formula, symmetry, theory, plasma frequency [eV], rms Fermi velocity [×10⁵ m/s], resistivity times mean free path [×10⁻¹⁶ Ω m²], lowest plasma frequency [eV], highest plasma frequency [eV], resistivity times mean free path along best axis [×10⁻¹⁶ Ω m²], measured
Ag2AuSn, I-4m2, r²SCAN, 6.18, 11.8, 15.5, 5.66, 6.43, 14.6, -
1T-TaSe2, P-3m1, r2SCAN+rVV10, 4.46, 5.65, 14.7, 2.32, 5.21, 11.2, "TaSe2 (P63/mmc): plasma energy 0.746 eV (single crystal, along c, polarised reflectivity)"
Ca2BiNiO6, P21/m, r2SCAN+U, 0.78, 1.44, 141, 0.69, 0.93, 118, -
Sr3Mg7Sn4, C2/m, r²SCAN, 2.07, 3.84, 47.8, 1.73, 2.37, 40.2, -
Ba2Pt6InGe, C2/m, r²SCAN, 2.89, 4.60, 30.3, 2.00, 3.45, 24.0, -
Nb2BSb, P63/mmc, r²SCAN, 3.46, 4.93, 21.0, 2.73, 4.60, 12.8, -
BiPt2Te2, P63/mmc, r2SCAN+rVV10, 4.17, 6.32, 18.4, 3.90, 4.29, 17.2, -
BaSr2Zn2, C2/m, r²SCAN, 2.86, 3.61, 24.5, 2.08, 3.54, 18.3, -
CrAl5, P6322, r²SCAN, 2.47, 3.27, 29.3, 2.44, 2.53, 28.8, -
Ba3YSe4, Cmmm, r2SCAN+rVV10, 3.09, 6.66, 34.4, 2.91, 3.24, 31.8, -
YPtIn6, P4/mmm, r²SCAN, 4.08, 8.44, 26.8, 3.42, 4.37, 24.7, -
MgIn5Sn, P4/mmm, r²SCAN, 7.31, 11.4, 11.0, 7.24, 7.44, 10.8, -